{"compound": "BiO6Sr2Ta", "space_group": "P4/mmm", "method": "revPBE", "remark": "doubtful: it includes the strain energy of another functional's geometry", "energy of formation [eV/atom]": -2.16}
{"compound": "AlSi2Y2", "space_group": "Immm", "system": "+1.5% uniaxial strain along [010]", "method": "DFT-PBEsol", "volume [Å³/atom]": 20.0, "expt.": "unstrained AlSi2Y2 (Immm): volume = 20.17 Å³/atom (diffraction)"}
{"compound": "Co4Fe2MnNi5", "space_group": "Pmm2", "system": "-0.8% biaxial strain in the (001) plane", "method": "DFT-PBE", "density of states within about 0.4 eV of the Fermi level [states/eV per atom]": 1.004, "spin polarisation near the Fermi level [%]": -35.27, "largest spin moment on one atom [μB]": 3.016, "energy relative to the unstrained cell [meV/atom]": 1.063, "mean in-plane stress, positive in tension [GPa]": -1.878}
{"compound": "AlAsGaP", "space_group": "Pmm2", "method": "DFT-PBEsol", "static permittivity": 12.5}
{"compound": "Mg2ScV", "space_group": "Pmmm", "system": "spins alternating (010) planes", "method": "DFT-PBE", "volume [Å³/atom]": 20.6}
{"compound": "HfNbSi4", "space_group": "F222", "method": "PET-OMat-S (machine-learned potential)", "lowest optical phonon at the zone centre (negative if imaginary) [cm⁻¹]": 139.7}
{"compound": "lithium aluminum oxide", "space_group": "R-3m", "method": "PBEsol+U+D3", "calculated smallest direct gap [eV]": 3.900}
{"compound": "GeSb2Se2Te2", "system": "nanosheet, +3.6% biaxial strain in its plane", "method": "DFT-PBE", "remark": "doubtful", "electron affinity [eV]": 4.51}
{"compound": "CaO6Sn2Sr", "space_group": "P4/mmm", "method": "DFT-PBEsol", "lowest optical phonon at the zone centre (negative if imaginary) [cm⁻¹]": -129.4}
{"compound": "Hf8Ti2FeGe7", "space_group": "P-31m", "method": "DFT-PBE", "net moment [μB/atom]": 0.10}
{"compound": "MoWZr", "space_group": "Imma", "system": "-0.5% biaxial strain in the (001) plane", "method": "DFT-PBEsol", "density of states within about 0.2 eV of the Fermi level [states/eV per atom]": 0.501, "energy relative to the unstrained cell [meV/atom]": 0.910, "mean in-plane stress, positive in tension [GPa]": -1.462}
{"compound": "MoSSe", "system": "sheet, +1% biaxial strain in its plane", "method": "DFT-PBE", "remark": "without LO-TO splitting", "top optical phonon [cm-1]": 424}